DFT results

According to r²SCAN+U, Nb8RhCo7La8Ca8O48 in P1, #1 has a compression modulus of 158 GPa.
According to DFT (r2SCAN), half-Heusler MgLiP has a ρ of 1.92 g/cm3, an energy relative to competing phases of -89 meV per atom and an atomisation energy per atom of 3.13 eV per atom.
At the DFT (r2SCAN) level, the (113) surface plane of Al6TaTi in P4/mmm, #123 shows a work function of 4.18 eV.
At the an estimate of Ce³⁺'s light (r²SCAN+U ΔSCF and a learned potential's force constants) level, Ba2YB2O6Cl in P21/m, #11 shows an estimated Ce³⁺ Stokes shift of 0.22 eV and a predicted full width at half maximum of each of the two Ce³⁺ emission sub-bands at 300 K of 206 meV.